Calculated properties

Task: estimate the r2SCAN+D3(BJ) result for La4Pt4IBr3 (Cm) (remark: doubtful: two programs disagree under rVV10).
Answer: conduction-band effective mass 5.53 m0

Task: estimate the DFT-PBEsol result for CdScAsSe (R3m).
Answer: incompressibility 55 GPa

Q: What does HISS give for Ti2Cr2C3 (C2/m)?
A: The average volume per atom is 10 Å^3/atom.

Task: estimate the hybrid DFT (HSE06) result for full-Heusler CrCo2Al ((001) plane strained biaxially by -1%).
Answer: total magnetic moment per atom 0.8 μ_B/atom
In experiments on unstrained CrCo2Al (Fm-3m), the saturation moment per atom is 0.325 μB (low temperature compared to Tc, SQUID magnetometry).

Q: What does rev-vdW-DF2 give for Ti2Sn (I4/mmm) (applied [001]–[100] shear of +2.4%)?
A: The lowest optical-branch frequency at the BZ center (negative for an imaginary mode) is 174.2 cm⁻¹.

Q: What does evGW@r2SCAN give for AlBN2 (Pc) (+1% strain applied along the [001] axis)?
A: The computed band-gap energy is 4.6 eV.

Q: What does hybrid DFT (HSE06) give for WNi (Cmcm)?
A: The lowest optical-branch frequency at the BZ center (negative for an imaginary mode) is 72.72 cm⁻¹.

Q: What does r2SCAN+rVV10 give for HfZrPtSe6 (P3m1)?
A: The formation energy from the elements is -1.2 eV per atom.

Task: estimate the DFT-PBEsol result for HgGa4P4Se (R3m) (remark: without LO-TO splitting).
Answer: highest Γ-point phonon frequency 369 cm⁻¹

Task: estimate the optB88-vdW result for ZrSe2 (R-3m) ((0001) plane strained biaxially by -0.75%).
Answer: energy relative to the unstrained structure 1.225 meV per atom and mean in-plane stress σ∥ (positive = tensile) -0.952 GPa

Q: What does SevenNet-0 (machine-learned potential) give for YRu2Zn2C (P4/mmm)?
A: The C44 is 25.15 GPa, the Voigt-Reuss-Hill Poisson ratio ν_VRH is 0.362, the isotropic aggregate VP is 5.106 km s⁻¹, the polycrystalline transverse sound velocity is 2.373 km s⁻¹ and the elastic-constant Debye temperature TD is 321.1 K.

Q: What does DFT (r2SCAN) give for CuF3 (R-3c)?
A: The average volume per atom is 12 Å^3/atom.

Q: What does hybrid DFT (HSE06) give for Zn2Ge2P3As (C2)?
A: The average volume per atom is 21 Å^3/atom.

Task: estimate the DFT-PBEsol result for BaSe3 (P-42_1m).
Answer: average volume per atom 27 Å^3/atom
In the lab, it shows a volume of 28.15 Å³/atom (diffraction).

Task: estimate the MACE-MPA-0 (machine-learned potential) result for ZrTiGe2O8 (Immm).
Answer: average volume per atom 11 Å^3/atom

Q: What does PET-MAD-S 1.6 (machine-learned potential) give for zircon ScVO4?
A: The average volume per atom is 12 Å^3/atom.
Experiment gives it a volume of 11.79 Å³/atom (296 K, diffraction).